crystal; symmetry; case; observed; method; volume per atom [A^3/atom]
InS (indium monosulfide); P6₃/mmc; -; InS (Pnnm): volume 23.29 Å³/atom (diffraction); r2SCAN+D3(BJ); 26
ordered Ba₀.₅Sr₀.₅Zr₀.₅Ti₀.₅O₃; Pmmm; at 8 GPa; -; DFT-PBE; 13
FeNi₃B₂; Fmm2; biaxial ε_∥ = +1.5%, (100) plane; -; PET-OMat-S (machine-learned potential); 9
orthorhombic tridymite (silica); C222₁; biaxial ε_∥ = +0.75%, (001) plane; unstrained SiO2 (C2221): volume 15.08 Å³/atom (diffraction); Vashishta (force field); 15
Ca₄SnPbO₈; P2/m; biaxial ε_∥ = -3%, (100) plane; -; DFT-PBE; 13
Ge₂Ga₂O₅; P-3m1; at 1.5 GPa; -; rev-vdW-DF2; 12
ordered NiSe₀.₅S₀.₅; P-6m2; +1% uniaxial deformation along [1-100]; -; DFT-PBE; 14
ZnSc₂O₄ spinel; -; biaxial ε_∥ = +2%, (001) plane; -; rigid-ion Morse (force field); 12
Sr₂TiSnO₆; P4/mmm; -; -; revPBE; 13
tetrataenite (NiFe); -; -; volume 11.49 Å³/atom (diffraction); DFT-r2SCAN; 11
SrSnBi₂; I4/mmm; +0.8% uniaxial deformation along [110]; -; PET-OMAD-S (machine-learned potential); 30
LiVF₃; R-3; biaxial ε_∥ = -1.5%, (0001) plane; -; DFT-PBEsol; 10
ordered Sc₀.₇₅In₀.₂₅N; Cmmm; biaxial ε_∥ = +2.4%, (001) plane; -; DFT (LDA); 12
TaNbCN; P3m1; biaxial ε_∥ = -2.4%, (10-10) plane; -; revPBE; 14
GeSi₁₃; R3m; -2% uniaxial deformation along [1-100]; -; Tersoff (force field); 20
Mg₃GeO₄; Cm; at 3 GPa; -; rev-vdW-DF2; 11